{"compound": "NbAlO₃", "space_group": "C2/m", "method": "r2SCAN, at 300 K with vibrations", "volume at 300 K with vibrations by r2SCAN [Å³ per atom]": 11.17}
{"compound": "LaCoTeO6", "space_group": "P6322", "method": "r2SCAN, at 300 K with vibrations", "volume at 300 K with vibrations by r2SCAN [Å³ per atom]": 13.00}
{"compound": "Co₅Te₈", "space_group": "P3̄m1", "method": "r2SCAN, at 300 K with vibrations", "volume at 300 K with vibrations by r2SCAN [Å³ per atom]": 21.88}
{"compound": "Ni₁₂La", "space_group": "I4/mmm", "method": "r2SCAN, at 300 K with vibrations", "volume at 300 K with vibrations by r2SCAN [Å³ per atom]": 12.39}
{"compound": "TmB2C", "space_group": "R-3m", "method": "r2SCAN, at 300 K with vibrations", "volume at 300 K with vibrations by r2SCAN [Å³ per atom]": 10.99}
{"compound": "Be2SiO4", "space_group": "I-4", "measured": "Be2SiO4 (R-3): volume = 8.82 Å³/atom (diffraction)", "method": "r2SCAN, at 300 K with vibrations", "volume at 300 K with vibrations by r2SCAN [Å³ per atom]": 8.63}
{"compound": "RuTe₂ (ruthenium ditelluride)", "space_group": "Pa3̄", "measured": "volume = 21.75 Å³/atom (diffraction)", "method": "r2SCAN, at 300 K with vibrations", "volume at 300 K with vibrations by r2SCAN [Å³ per atom]": 22.45}
{"compound": "YPd3Se4", "space_group": "Pm-3n", "method": "r2SCAN, at 300 K with vibrations", "volume at 300 K with vibrations by r2SCAN [Å³ per atom]": 21.54}